DFT results

r²SCAN+rVV10 gives SrRa$_2$Cl$_6$ (P$\bar{6}$, #174) a volumetric mass density of 4.76 g/cm3, an energy above the lowest-energy combination of other phases of 24 meV atom⁻¹ and a cohesive energy (E$_{coh}$) of 4.40 eV atom⁻¹.

r²SCAN predicts that Na$_3$Dy$_2$B$_3$O$_9$ (C2, #5) (remark: without LO-TO splitting) has a maximum zone-center phonon frequency (no LO-TO splitting) of 1337 cm⁻¹.

linear response in PBEsol predicts that PtLaSi (I4$_1$md, #109) has a λ$_e$-ph of 0.84. In experiments on it, the electron–phonon coupling constant is 0.56 (polycrystal, by McMillan's formula, McMillan formula from Tc and Debye temperature).

r²SCAN predicts that WOCl3 (Immm) has a volumetric mass density of 4.26 g/cm3, an energy above the lowest-energy combination of other phases of -7 meV atom⁻¹ and a cohesive energy (E$_{coh}$) of 4.37 eV atom⁻¹.

r²SCAN predicts that Re$_7$Sr$_4$O$_{28}$Cl (P2, #3) (remark: without LO-TO splitting) has a maximum zone-center phonon frequency (no LO-TO splitting) of 1030 cm⁻¹.

r²SCAN predicts that FeZrP (Pnma, #62) has a root-mean-square Fermi speed ⟨v_F²⟩^(1/2) of 2.32 10⁵ m/s.

PBEsol gives AuBaSb (P$\bar{6}$m2, #187) a calculated bandgap energy of 0.00 eV.

PBE+D3 gives RhBaN (P4/mmm, #123) a lowest plasma frequency ω$_p$ along any direction of 0.96 eV, a ħω_p (largest principal component) of 8.52 eV, a root-mean-square Fermi speed ⟨v_F²⟩^(1/2) of 7.73 10⁵ m/s, a ρ$_{0λ}$ of 15.8 10⁻¹⁶ Ω m², a minimum ρλ over the transport axes of 5.5 10⁻¹⁶ Ω m² and a ρλ along the worst axis of 262.2 10⁻¹⁶ Ω m².